First-principles data

compound	symmetry	case	experiment	theory	remark	result
In2Ga2As3P	Pm	-	-	GGA-PBE	-	excess enthalpy over a mechanical mixture of Pmc21 InGaP2 and Pmc21 InGaAs2 1.070 meV per atom
LiSi2N3	Cmc21	(110) surface, 9.1 Å film	-	PBE+D3(BJ)	-	E_vac − E_VBM 5.64 eV
ZnCdGaAl3O8	R3m	F_i[0] center, 28-atom supercell, referenced to the pure elements	-	r²SCAN	-	defect formation energy 1.34 eV
ScInN2	P4/mmm	(110) surface, 6.8 Å film	-	LDA	-	E_vac − E_F 4.11 eV
9R-zinc sulfide	-	(11-20) facet, 5.6 Å slab	ZnS (phase not stated): ionisation energy = 7.5 eV	GGA-PBE	-	E_vac − E_VBM 6.10 eV
Hf3ZrN4	Imm2	Bi substituting for Hf (site 2 of 2), 6.67% Bi	-	LDA	-	DOS within ~0.4 eV of E_F 0.244 states/eV per atom
Mn3Ge	P63/mmc	(0001) surface, 8.2 Å film	-	MACE-MPA-0 (machine-learned potential)	-	surface energy 1.62 J m-2
Mg2SiO4	Fd-3m	-	formation enthalpy = -3.17 eV/atom (spinel, 298 K)	GGA-PBEsol	-	ΔH_f -2.80 eV per atom
In2Hf2O7	C2/m	-	-	vdW-DF2	-	volume 16.4 Å^3/atom
In2Ga2SSe3	P3m1	Zn_In center (next to 1 Ga and 3 Se), 1/8 substitution	-	PET-OMat-S+D3(BJ) (machine-learned potential)	-	ΔE_sub 0.47 eV
Li4H3ZnN3	Imm2	Ga_Zn center, 1/4 substitution	-	GGA-PBE	doubtful	ΔE_sub 0.95 eV
HfPtGe2	Pmn21	-	-	r²SCAN+SOC	-	DOS within ~0.2 eV of E_F 0.333 states/eV per atom
AlInO3	R3c	V_Al[0] center, 40-atom supercell, referenced to the pure elements	-	GGA-PBE	doubtful: it includes the strain energy of another functional's geometry	defect formation energy 12.20 eV
NaLiTa2O6	R3	Mo substituting for Ta (site 1 of 2), 1 in 8	-	GGA-PBEsol	-	lattice constant a 5.345 Å; unit-cell parameter c 13.68 Å; ⟨d_NN⟩ (dopant site, 6-fold coordination) 1.944 Å; per-atom volume change ΔV/V_0 -0.392 %
GaAl2P3	Imm2	-	-	MACE-MPA-0+D3(BJ) (machine-learned potential)	-	volume 20.2 Å^3/atom
Mg3ZnS4	Pm-3m	Ag_Zn center, 1/4 substitution	-	MACE-MPA-0 (machine-learned potential)	-	ΔE_sub 1.14 eV
B1 hafnium carbide	-	(110) facet, 19.4 Å slab	HfC (phase not stated): mean surface energy = 1.825 J/m² (1773 K, multiphase equilibrium)	PET-MAD-S 1.6 (machine-learned potential)	-	surface energy 3.75 J m-2
RuCoSi2Sb2	R3m	-	-	SevenNet-l3i5 (machine-learned potential)	-	G_VRH 32.16 GPa; Young's modulus (Voigt–Reuss–Hill average) 89.30 GPa; elastic modulus C11 173.9 GPa; elastic modulus C12 117.6 GPa; elastic modulus C13 108.6 GPa; elastic modulus C33 183.9 GPa
orthorhombic PVO4	Cmcm	-	ordered moment = 0.8 μB (for V, 2 K, neutron powder diffraction)	LDA+U	not the ground state	highest spin moment of any atom 1.900 μB
WZ aluminum arsenide	-	-	AlAs (F-43m): formation enthalpy = -116.3 kJ/mol (298.15 K)	rev-vdW-DF2	doubtful: it includes the strain energy of another functional's geometry	ΔH_f -0.52 eV per atom
stannite-type CZTSe	-	Ni_Cu center, 1/8 substitution	-	GGA-PBEsol	-	lattice constant a 5.644 Å; unit-cell parameter c 11.37 Å; ⟨d_NN⟩ (dopant site, 4-fold coordination) 2.308 Å; per-atom volume change ΔV/V_0 -0.478 %
Sc3In2N5	I4/mmm	-	-	SevenNet-l3i5 (machine-learned potential)	-	elastic modulus C44 108.9 GPa; Poisson's ratio (Voigt–Reuss–Hill average) 0.262; longitudinal sound velocity v_l (polycrystalline) 7.510 km/s; polycrystalline shear wave velocity 4.267 km/s; elastic Debye temperature θ_D 614.1 K
Al2PAs	Cm	(010) facet, 7.9 Å slab	-	GGA-PBEsol	-	E_vac − E_VBM 5.57 eV
MnCoP	Pnma	-	volume = 11.64 Å³/atom (diffraction)	GGA-PBE	-	volume 11.4 Å^3/atom